Within r2SCAN, tungsten digermanide [No. 139] (+1% biaxial strain in the (001) plane) is found to have a volume of 15.3 Å³/atom. gold [No. 225] (+1.5% uniaxial strain along [111]) was studied in WC (remark: doubtful: the k-mesh, or the interpolation on it, may be too coarse), where its volume equals 17.4 Å³/atom. Measurements on unstrained Au (Fm-3m) find a volume of 16.96 Å³/atom (diffraction). cubic perovskite FeBaO3 (-1.2% biaxial strain in the (111) plane) was studied in r2SCAN, where its volume equals 12.0 Å³/atom. Experiment gives unstrained FeBaO3 (R3m) a volume of 13.08 Å³/atom (293 K, diffraction). Within r2SCAN+rVV10, Pb2NaKBr6 [No. 146] (+0.8% uniaxial strain along [1-100]) is found to have a volume of 35.1 Å³/atom. Within LDA, Al2BP2As [No. 156] (-0.5% biaxial strain in the (0001) plane) is found to have a volume of 17.8 Å³/atom. PbB2GeO6 [No. 148] was studied in TM, where its volume equals 11.1 Å³/atom. Within r2SCAN, RuTi2Hf [No. 123] is found to have a volume of 16.9 Å³/atom. Within PET-MAD-S 1.6 (machine-learned potential), In2Au4La [No. 139] is found to have a volume of 21.1 Å³/atom.